tetragonal Al3Ni2V in P4/mmm
functional: r²SCAN
average volume per atom: 12.5 Å3/atom

hexagonal MoTe2 (molybdenum ditelluride) in P-6m2, ε_biax = +3% in the (0001) plane
functional: rev-vdW-DF2
average volume per atom: 29.7 Å3/atom
experiment: unstrained MoTe2 (P63/mmc): volume 24.96 Å³/atom (diffraction)

tetragonal Ag4LaSi2 in I4/mmm
functional: HSE
average volume per atom: 19.3 Å3/atom

tetragonal AgLa5 in P4/mmm
functional: r²SCAN
average volume per atom: 33.5 Å3/atom

SrLaLiSSe2 in Cmcm
functional: PET-OMAD-S (machine-learned potential)
average volume per atom: 25.2 Å3/atom

tetragonal CuPt2W in P4/mmm
functional: HSE
average volume per atom: 14.4 Å3/atom

monoclinic WYN3 in Pm, ε_biax = +1.2% in the (001) plane
functional: GGA-PBEsol
average volume per atom: 15.1 Å3/atom

hexagonal PtS2 (platinum disulfide) in P63mc
functional: r2SCAN+D3(BJ)
average volume per atom: 19.1 Å3/atom
experiment: PtS2 (P-3m1): volume 18.26 Å³/atom (diffraction)

orthorhombic AlInSc4N6 in Amm2
functional: GGA-PBEsol
average volume per atom: 11.0 Å3/atom

tetragonal Mg2PdY3 in P4/mmm
functional: PET-OMat-S (machine-learned potential)
average volume per atom: 25.3 Å3/atom

monoclinic In2Tl3Cl2Br3 in Cm, ε_biax = -1.2% in the (001) plane
functional: HSE
average volume per atom: 36.1 Å3/atom

tetragonal VTa2 in P4/nmm
functional: HSE
average volume per atom: 16.6 Å3/atom

tetragonal BaNaSF in P4/nmm
functional: r2SCAN+D4
average volume per atom: 22.4 Å3/atom

monoclinic Sb4SSe5 in C2/m
functional: GGA-PBEsol
average volume per atom: 27.4 Å3/atom

tetragonal InAl8 in I4/mmm
functional: mBEEF
average volume per atom: 17.1 Å3/atom

monoclinic In2Si2O7 (indium disilicate) in P21/c
functional: r²SCAN
average volume per atom: 11.9 Å3/atom
experiment: In2Si2O7 (C2/m): volume 11.89 Å³/atom (300 K, diffraction)

rhombohedral AuCa2P in R3m
functional: GGA-PBEsol
average volume per atom: 25.9 Å3/atom

monoclinic GaInAg2GeO6 in C2
functional: MACE-MPA-0+D3(BJ) (machine-learned potential)
average volume per atom: 14.0 Å3/atom

1T-palladium diselenide in P-3m1
functional: HSE
average volume per atom: 20.1 Å3/atom
experiment: PdSe2 (Pbca): volume 21.20 Å³/atom (diffraction)

ZnHfS2O in Cc
functional: vdW-DF3-opt2
average volume per atom: 17.4 Å3/atom

CoAl5 in P4/mmm
functional: GGA-PBEsol
average volume per atom: 14.6 Å3/atom

tetragonal Ta2Y2GeSi in P4mm
functional: SCAN
average volume per atom: 20.6 Å3/atom

tetragonal CuPt2Ti in I4/mmm
functional: GGA-PBEsol
average volume per atom: 14.0 Å3/atom

orthorhombic Ag3Zr6TiHf2 in Cmmm
functional: GGA-PBEsol
average volume per atom: 20.2 Å3/atom